Simulation summary

BaCaFeNbO6 (F-43m, No. 216) was studied in MACE-MPA-0 (machine-learned potential), where its lowest optical phonon at the zone centre (negative if imaginary) equals -172.5 cm⁻¹.
Within AM05, BeCd3Se2Te2 (P3m1) is found to have a volume of 28.8 Å³/atom.
Within PBE+D3(BJ), Ruddlesden–Popper LaLiO4Ti (-2.25% (001) biaxial strain, out-of-plane dimension fixed) is found to have an energy relative to the unstrained cell of 13.00 meV/atom and a mean in-plane stress, positive in tension of -8.048 GPa.
Within r2SCAN+rVV10, CoPt2NiAl4 (I4mm) is found to have a magnetic moment of 0.12 μB/atom.
Within PBE, GeO4Ti (P-4m2, No. 115) (2 GPa) is found to have a lattice constant a of 3.315 Å, a lattice constant c of 5.497 Å, a density of 5.072 g/cm³, a mean distance to the nearest neighbour of 1.860 Å, a shortest distance from Ge to its first shell of neighbours of 1.859 Å and a longest distance from Ge to its first shell of neighbours of 1.859 Å.
CuRu2 (I4/mcm, No. 140) was studied in PBE, where its formation energy equals 0.44 eV/atom.
CoIr2Ni5Si8 (Pm, No. 6) (-1% uniaxial deformation along [010]) was studied in PBE, where its lattice constant a equals 5.282 Å, its lattice constant b equals 3.305 Å, its lattice constant c equals 11.74 Å, its density equals 7.792 g/cm³, its mean distance to the nearest neighbour equals 2.309 Å and its shortest distance from Co to its first shell of neighbours equals 2.259 Å.
Fe3Ni2 (P4/mmm, No. 123) ((001) in-plane biaxial strain of -2%) was studied in PBEsol (remark: doubtful), where its energy relative to the unstrained cell equals 9.192 meV/atom.
Within HSE06, CuScSe4Zn2 (I-42m, No. 121) is found to have a calculated smallest direct gap of 2.593 eV.
BiKO6Ti2 (Amm2, No. 38) was studied in PBEsol, where its formation energy equals -2.55 eV/atom.
ceria (CeO2) (Fm-3m) (+4.5% shear strain between [110] and [001]) was studied in RPBE, where its energy relative to the unstrained cell equals 3.676 meV/atom and its shear stress equals 1.855 GPa.
Heusler CuNi2Sn was studied in PW91, where its density of states within about 0.2 eV of the Fermi level equals 0.521 states/eV per atom and its mean Fermi velocity equals 6.451 10⁵ m/s.
Within rev-vdW-DF2, Cl4CsSc (P4_2/nmc, No. 137) ((001) in-plane biaxial strain of +1%) is found to have a hole mass (harmonic mean over directions) of 2.070 m_e.
Within PW91, wurtzite zinc sulfide (P6_3mc, No. 186) (+2.4% uniaxial deformation along [11-20]) is found to have a volume of 20.3 Å³/atom. In the lab, unstrained ZnS (P63mc) shows a volume of 19.81 Å³/atom (diffraction).
Ge7Si5 (C2, No. 5) was studied in PBEsol, where its formation energy equals 0.14 eV/atom.
Within LDA, indium monosulfide (R3m, No. 160) is found to have a volume of 24.6 Å³/atom. As measured, InS (Pnnm) has a volume of 23.29 Å³/atom (diffraction).
Within PBEsol, Al3Cu (P4/mmm, No. 123) is found to have a longitudinal speed of sound in a polycrystal of 6.399 km/s, a transverse speed of sound in a polycrystal of 3.537 km/s and an elastic Debye temperature of 479.1 K.
GaInPSb (R3m, No. 160) ((0001) in-plane biaxial strain of -1.5%) was studied in PET-OMAD-S (machine-learned potential), where its energy relative to the unstrained cell equals 3.960 meV/atom and its mean in-plane stress, positive in tension equals -1.617 GPa.
AlCu2InO4 (P-3m1, No. 164) was studied in r2SCAN+D3(BJ), where its lowest optical phonon at the zone centre (negative if imaginary) equals 50.88 cm⁻¹.
Within MACE-MPA-0 (machine-learned potential), AuPdSb4Sn4 (C222, No. 21) (-1.2% uniaxial deformation along [010]) is found to have an energy relative to the unstrained cell of 0.539 meV/atom and a uniaxial stress, positive in tension of -0.562 GPa.
As2In3P (Imm2, No. 44) was studied in r2SCAN+D3(BJ), where its volume equals 27.2 Å³/atom.
Within HSE06@PBE, TeO3 (R-3c) (at 5 GPa) is found to have a calculated band gap of 2.67 eV. As measured, TeO3 (VF3-type rhombohedral (phase I, beta-TeO3), R-3c) at ambient pressure has a band gap of 3.25 eV (powder).
Within LDA, rubidium fluoride (F-43m, No. 216) is found to have an energy relative to the rocksalt structure of 162.6 meV/atom.
Within PBE+D3(BJ), Ti2Sn2S7Se (P3m1) (-1.6% uniaxial strain along [1-100]) is found to have an energy relative to the unstrained cell of 2.276 meV/atom and a uniaxial stress, positive in tension of -2.070 GPa.
Within SevenNet-l3i5+D3(BJ) (machine-learned potential), Sn3Ge3N8 (Pm) (+2.25% biaxial strain in the (100) plane) is found to have an energy relative to the unstrained cell of 6.502 meV/atom and a mean in-plane stress, positive in tension of 3.379 GPa.
Ge2Sc2Te5 (P-3m1, No. 164) was studied in rVV10, where its formation energy equals -0.67 eV/atom.
Within revPBE, α-GeTe (R3m) (+1.5% biaxial strain in the (0001) plane, other dimensions held) is found to have a hole mass (harmonic mean over directions) of 0.359 m_e, an energy relative to the unstrained cell of 4.221 meV/atom and a mean in-plane stress, positive in tension of 1.362 GPa. As measured, GeTe (R3m) has a hole mass of 0.3 m_e (2e+20 carriers per cm³, density-of-states).
Within PBEsol, cubic yttrium trihydride is found to have a volume of 8.3 Å³/atom. As measured, YH3 (P-3c1) has a volume of 9.57 Å³/atom (diffraction).
Within LDA, a sheet of HfVSe2Te2 is found to have a density of states within about 0.2 eV of the Fermi level of 0.598 states/eV per atom, a spin polarisation near the Fermi level of 69.41 % and a largest spin moment on one atom of 1.271 μB.
HfN5Ti2Zr2 (R-3m, No. 166) was studied in SevenNet-l3i5 (machine-learned potential), where its lowest optical phonon at the zone centre (negative if imaginary) equals 78.65 cm⁻¹.
ordered In0.5Ga0.5As (Cm, No. 8) (+1.2% uniaxial deformation along [100]) was studied in PBE, where its energy relative to the unstrained cell equals 0.937 meV/atom and its uniaxial stress, positive in tension equals 0.984 GPa.
InMn3SbTi3 (Amm2, No. 38) ((001) in-plane biaxial strain of +2.4%) was studied in WC (remark: doubtful), where its magnetic moment equals 0.58 μB/atom.